Computed values

formula & space group & system & theory & remark & result & experiment \\
\hline
ordered Mg0.5Zn0.5Pd & P4/mmm & (110) facet, 8.3 Å slab & PBEsol & - & surface formation energy 1.41 J/m2 & - \\
15R-zinc sulfide & - & point defect Bi_Zn (site 4 of 5), 1 out of 15 & PBEsol & - & substitution energy E_sub 2.99 eV & - \\
NdO2Rb & R-3m & (11-20) facet, 3.6 Å slab & PBEsol+SOC & - & total magnetic moment per atom 0.74 μB per atom & - \\
Mo3NbS4Se4 & P-6m2 & point defect As_Se (next to 3 Nb), 1 out of 16 & rVV10 & - & near-Fermi-level density of states (DOS, window half-width ≈ 0.4 eV) 0.251 states/eV per atom & - \\
NbCrMo & Imma & - & PET-OMat-S (machine-learned potential) & - & vt (polycrystal) 2.388 km/s; Debye characteristic temperature from elastic data 321.5 K & - \\
AgAl6Cu2Ni & Cm & (010) facet, 6.2 Å slab & r2SCAN & - & calculated electronic band gap 0.00 eV & - \\
Nb2Se3 & P3m1 & 2D sheet, 2-layer & HISS & doubtful & vacuum work function 5.45 eV & - \\
CsFI & I4/mmm & - & PBEsol+D3 & - & V/N 32.7 A^3/atom & - \\
γ-indium monoselenide & R3m & 2D sheet, 2-layer & r²SCAN+D3(BJ) & - & conduction band minimum below the vacuum level 4.41 eV & InSe (layered, R3m): electron affinity 4.45 eV (few layers) \\
InSn & I41/amd & (110) facet, 8.6 Å slab & rVV10 & doubtful: it includes the strain energy of another functional's geometry & surface formation energy 0.58 J/m2 & - \\
In2Pt & I4/mcm & (101) facet, 4.2 Å slab & AM05 & - & vacuum work function 4.15 eV & - \\
V3S4 & C2/m & (010) surface, 6.4 Å film & r2SCAN & not the ground state & largest local spin magnetic moment μ_spin 2.335 μ_B & - \\